Computed values

Task: estimate the optB88-vdW result for Cs₄PF in Pmn2₁ ((001) in-plane biaxial strain of +4.5%) (remark: doubtful: it relaxed to a cell whose proportions differ from the given one's by over 8%).
Answer: energy relative to the unstrained structure 5.546 meV/atom and average of the two in-plane principal stresses (tension taken as positive) 0.754 GPa

Q: What does GLLB-SC give for SiO₂ in C222₁ (-4.5% equibiaxial strain in (100), other strain components zero)?
A: The calculated Eg^dir is 9.973 eV.
In experiments on unstrained SiO2 (P42/mnm), the optical gap is 8.75 eV (single crystal, 290 K, optical absorption threshold).

Q: What does r²SCAN give for ZrWC2 in P-6m2 (-1.2% biaxial strain in the (0001) plane)?
A: The N(E) within ~0.2 eV of EF is 0.586 states/eV per atom, the average Fermi velocity is 3.137 10⁵ m/s, the energy relative to the unstrained structure is 6.692 meV/atom and the average of the two in-plane principal stresses (tension taken as positive) is -7.519 GPa.

Task: estimate the r²SCAN result for the tungsten molybdenum silicide W₂MoSi₆ in C2/m ((010) in-plane biaxial strain of -1%).
Answer: N(E) within ~0.2 eV of EF 0.069 states/eV per atom, energy relative to the unstrained structure 4.770 meV/atom and average of the two in-plane principal stresses (tension taken as positive) -5.686 GPa

Task: estimate the SevenNet-l3i5 (machine-learned potential) result for CdHg3Zn2S6 in P3m1 (remark: without LO-TO splitting).
Answer: highest Γ-point phonon frequency 304 cm^-1

Task: estimate the optB88-vdW result for Ti4B3C in Pm (+1.6% biaxial strain in the (001) plane).
Answer: calculated band gap 0.00 eV

Task: estimate the GGA-PBEsol result for InGaO3 in R3c (-3% biaxial strain in the (0001) plane).
Answer: me* 0.20 mₑ

Task: estimate the GGA-PBEsol result for Tl2Te5 in I4/m (remark: without LO-TO splitting).
Answer: highest Γ-point phonon frequency 151 cm^-1